DFT results

[PBE0@PBE] Li₂PdP₂O₇ (Imma, #74), F_O (site 2 of 3), sublattice concentration 1/14 (remark: doubtful): calculated widest band gap in the vicinity of the Fermi level = 2.112 eV
[HSE] alpha-TeO2 (P41212): calculated widest band gap in the vicinity of the Fermi level = 4.208 eV, calculated ε(lowest unoccupied) − ε(highest occupied) = 4.208 eV [experiment: optical gap 3.75 eV (α)]
[HSE06@PBE] GeSi3O8 (P-4): calculated widest band gap in the vicinity of the Fermi level = 6.943 eV, calculated ε(lowest unoccupied) − ε(highest occupied) = 6.943 eV
[vdW-DF-C09] Zr₃TiO₈ (I-42m, #121), Hf_Zr (4-fold site), sublattice concentration 1/12: calculated widest band gap in the vicinity of the Fermi level = 3.377 eV, calculated ε(lowest unoccupied) − ε(highest occupied) = 3.377 eV
[HSE06+D4] InGaO₃ (R-3, #148), N_O, sublattice concentration 1/24: calculated widest band gap in the vicinity of the Fermi level = 2.362 eV, calculated ε(lowest unoccupied) − ε(highest occupied) = 2.362 eV, total spin moment ms of the cell = 1 μB, largest local magnetic moment (spin contribution) = 0.630 μB [experiment: undoped InGaO3 (β-Ga2O3 type, C2/m): band gap 3.3 eV (approximate)]
[DFT-LDA] Li₆Cl₅Br (P2/m, #10), V_Li (q = 0) (site 4 of 4), supercell of 24 atoms: calculated widest band gap in the vicinity of the Fermi level = 6.104 eV, calculated ε(lowest unoccupied) − ε(highest occupied) = 0.000 eV
[PBE+D4] Al4Se3S (P3m1): calculated widest band gap in the vicinity of the Fermi level = 1.211 eV, calculated ε(lowest unoccupied) − ε(highest occupied) = 1.211 eV
[r²SCAN] chalcopyrite BeSiN₂, Hᵢ (q = 0), supercell of 32 atoms: calculated widest band gap in the vicinity of the Fermi level = 3.186 eV, calculated ε(lowest unoccupied) − ε(highest occupied) = 0.000 eV
[HSE] A-type Y₂O₃: calculated widest band gap in the vicinity of the Fermi level = 5.790 eV, calculated ε(lowest unoccupied) − ε(highest occupied) = 5.790 eV [experiment: Y2O3 (cubic bixbyite, Ia-3): optical gap 5.71 eV (powder, diffuse reflectance)]
[GGA-PBEsol] sulvanite-type Cu3TaSe4 (P-43m), neutral Se vacancy, 32-atom cell: calculated widest band gap in the vicinity of the Fermi level = 1.295 eV, calculated ε(lowest unoccupied) − ε(highest occupied) = 1.295 eV [experiment: undoped Cu3TaSe4 (P-43m): band gap 2.43 eV (powder, optical absorption)]
[optB88-vdW] CuAu-ordered GaAlAs₂ (P-4m2, #115): calculated widest band gap in the vicinity of the Fermi level = 1.171 eV, calculated ε(lowest unoccupied) − ε(highest occupied) = 1.171 eV
[LAK] 15R-SiC (R3m), neutral Si vacancy (site 2 of 5), 70-atom cell: calculated widest band gap in the vicinity of the Fermi level = 0.764 eV, calculated ε(lowest unoccupied) − ε(highest occupied) = 0.000 eV [experiment: undoped SiC (15R, R3m): band gap 3.0 eV (indirect)]
[PBEsol0] MgZnO2 (R3m), under +3% of biaxial strain in the (0001) plane ({111} on the underlying cubic axes): calculated widest band gap in the vicinity of the Fermi level = 3.786 eV, calculated ε(lowest unoccupied) − ε(highest occupied) = 3.786 eV [experiment: MgZnO2 (alloy, P63mc): band gap 4.5 eV (film)]
[rev-vdW-DF2] monoclinic CsH₂PO₄ (P2₁/m, #11), V_O (q = 0) (5-fold site), supercell of 32 atoms (remark: doubtful: the cell's symmetry or starting geometry may have kept it from a lower structure): calculated widest band gap in the vicinity of the Fermi level = 4.966 eV, calculated ε(lowest unoccupied) − ε(highest occupied) = 4.966 eV
[PBEsol+D3] SrCa2F6 (I4/mmm), In substituting for Ca, 25% In: calculated widest band gap in the vicinity of the Fermi level = 3.575 eV, calculated ε(lowest unoccupied) − ε(highest occupied) = 0.000 eV
[GGA-PBE] SnGe₂N₄ (P2₁/m, #11), Ga_Ge (site 1 of 2), sublattice concentration 1/12: calculated widest band gap in the vicinity of the Fermi level = 1.158 eV, calculated ε(lowest unoccupied) − ε(highest occupied) = 0.000 eV
[GGA-PBE] YAlO₃ (R-3c, #167), N_O, N doping level: 8.33%: calculated widest band gap in the vicinity of the Fermi level = 3.676 eV, calculated ε(lowest unoccupied) − ε(highest occupied) = 0.189 eV
[HSE06@PBE] Ge₅Si₇ (R3, #146), Sn_Ge (site 5 of 5), sublattice concentration 1/10: calculated widest band gap in the vicinity of the Fermi level = 0.854 eV, calculated ε(lowest unoccupied) − ε(highest occupied) = 0.854 eV
[DFT-LDA] CuBiSCl₂ (Cmcm, #63), Zn_Cu, Zn doping level: 25%: calculated widest band gap in the vicinity of the Fermi level = 0.751 eV, calculated ε(lowest unoccupied) − ε(highest occupied) = 0.000 eV [experiment: undoped CuBiSCl2 (orthorhombic Cmcm): band gap 1.25 eV (powder, UV-vis-NIR diffuse reflectance)]
[RPBE+D3] Al4As3P (P-43m), Sn substituting for As, 8.33% Sn: calculated widest band gap in the vicinity of the Fermi level = 0.772 eV, calculated ε(lowest unoccupied) − ε(highest occupied) = 0.000 eV
[GGA-PBEsol] TiO2-II (Pbcn), neutral Ti vacancy, 24-atom cell: calculated widest band gap in the vicinity of the Fermi level = 2.183 eV, calculated ε(lowest unoccupied) − ε(highest occupied) = 0.000 eV [experiment: TiO2 (Pbcn): band gap 3.18 eV (powder, nanostructure, valence-loss EELS and UV-VIS diffuse reflectance)]
[HSE] Hg₂Zn₃S₅ (Cm, #8), Hg_Zn (q = 0) (site 2 of 3), supercell of 30 atoms: calculated widest band gap in the vicinity of the Fermi level = 1.372 eV, calculated ε(lowest unoccupied) − ε(highest occupied) = 1.372 eV
[SCAN] HfZr3O8 (Pmm2), Y substituting for Zr (site 2 of 2), 1 in 6: calculated widest band gap in the vicinity of the Fermi level = 4.453 eV, calculated ε(lowest unoccupied) − ε(highest occupied) = 0.000 eV
[HSE06@PBE] AlN (F-43m): calculated widest band gap in the vicinity of the Fermi level = 4.593 eV, calculated ε(lowest unoccupied) − ε(highest occupied) = 4.593 eV [experiment: band gap 5.34 eV (zinc blende, indirect)]